Computed values

- Li3FeN2 (Ibam): DFT-r2SCAN (remark: without LO-TO splitting) highest zone-center phonon 661 cm⁻¹
- Zr$_5$Ni$_4$Al (P4/m): DFT-r2SCAN (remark: without LO-TO splitting) highest zone-center phonon 287 cm⁻¹
- BaBi$_2$O$_4$ (R$\bar{3}$m): r2SCAN+rVV10 (remark: without LO-TO splitting) highest zone-center phonon 689 cm⁻¹
- RbLiZn$_2$O$_3$ (P4$_2$/mnm): DFT-r2SCAN (remark: without LO-TO splitting) highest zone-center phonon 610 cm⁻¹
- Nd$_3$Ni$_6$Ga$_2$ (Im$\bar{3}$m): DFT-r2SCAN (remark: has imaginary modes; without LO-TO splitting) highest zone-center phonon 236 cm⁻¹
- CH$_4$CsN$_3$ (Pnma): r2SCAN+rVV10 (remark: without LO-TO splitting) highest zone-center phonon 3443 cm⁻¹
- Ba2GaSnP (P21/m): r2SCAN+rVV10 (remark: without LO-TO splitting) highest zone-center phonon 361 cm⁻¹
- In2RhS4 (Imma): DFT-r2SCAN (remark: without LO-TO splitting) highest zone-center phonon 349 cm⁻¹
- SrCaAuBi (F$\bar{4}$3m): r2SCAN+rVV10 (remark: without LO-TO splitting) highest zone-center phonon 150 cm⁻¹
- Cs2MgFe(CN)6 (Fm-3m): DFT-r2SCAN (remark: without LO-TO splitting) highest zone-center phonon 2199 cm⁻¹
- monoclinic K$_2$TeBr$_6$: r2SCAN+rVV10 (remark: without LO-TO splitting) highest zone-center phonon 194 cm⁻¹
- ordered BaSe$_{0.25}$S$_{0.75}$ (Cmmm): r2SCAN+rVV10 (remark: without LO-TO splitting) highest zone-center phonon 218 cm⁻¹
- KLa$_2$TaO$_6$ (C2/m): DFT-r2SCAN (remark: without LO-TO splitting) highest zone-center phonon 808 cm⁻¹
- La$_2$TeI$_2$ (R$\bar{3}$m): r2SCAN+rVV10 (remark: without LO-TO splitting) highest zone-center phonon 165 cm⁻¹
- Lu$_3$TaO$_7$ (Cmcm): DFT-r2SCAN (remark: has imaginary modes; without LO-TO splitting) highest zone-center phonon 962 cm⁻¹
- In4SnGeS8 (R3m): r2SCAN+rVV10 (remark: has imaginary modes; without LO-TO splitting) highest zone-center phonon 307 cm⁻¹
- BiNiIO6 (P-31c): DFT-r2SCAN (remark: without LO-TO splitting) highest zone-center phonon 715 cm⁻¹
- CrP2F (Cmcm): DFT-r2SCAN (remark: has imaginary modes; without LO-TO splitting) highest zone-center phonon 463 cm⁻¹
- ZrS3 (Cmcm): r2SCAN+rVV10 (remark: without LO-TO splitting) highest zone-center phonon 536 cm⁻¹; vs lab value: ZrS3 (P21/m): highest zone-centre phonon = 527 cm⁻¹ (298 K, Ag mode, Raman)
- ZnCo(PO$_4$)(OH) (P$\bar{1}$): r2SCAN+U (remark: without LO-TO splitting) highest zone-center phonon 3591 cm⁻¹
- BiSeBr (Pnma): r2SCAN+rVV10 (remark: without LO-TO splitting) highest zone-center phonon 191 cm⁻¹; vs lab value: BiSeBr (Pnma): highest zone-centre phonon = 180 cm⁻¹ (film, Raman)
- Ba$_3$Se$_2$S (Immm): r2SCAN+rVV10 (remark: without LO-TO splitting) highest zone-center phonon 183 cm⁻¹
- MgMn$_3$Te$_4$ (P$\bar{4}$m2): r2SCAN+rVV10 (remark: without LO-TO splitting) highest zone-center phonon 283 cm⁻¹
- Li$_2$MnP$_2$O$_7$ (P2$_1$/c): r2SCAN+U (remark: without LO-TO splitting) highest zone-center phonon 1204 cm⁻¹
- FeAsP (Pmn21): DFT-r2SCAN (remark: without LO-TO splitting) highest zone-center phonon 452 cm⁻¹
- NaP (P212121): DFT-r2SCAN (remark: without LO-TO splitting) highest zone-center phonon 396 cm⁻¹
- Ba$_2$SmOsO$_6$ (Fm$\bar{3}$m): DFT-r2SCAN (remark: has imaginary modes; without LO-TO splitting) highest zone-center phonon 801 cm⁻¹
- SrZr2F11 (Ibam): DFT-r2SCAN (remark: has imaginary modes; without LO-TO splitting) highest zone-center phonon 598 cm⁻¹
- BaCuZn$_2$F$_8$ (P$\bar{1}$): DFT-r2SCAN (remark: without LO-TO splitting) highest zone-center phonon 497 cm⁻¹
- YHf$_2$F$_{11}$ (Ibam): DFT-r2SCAN (remark: without LO-TO splitting) highest zone-center phonon 676 cm⁻¹
- MgW2O6 (Pmn21): r2SCAN+U (remark: without LO-TO splitting) highest zone-center phonon 864 cm⁻¹
- Li2EuSiO4 (P3121): DFT-r2SCAN (remark: without LO-TO splitting) highest zone-center phonon 948 cm⁻¹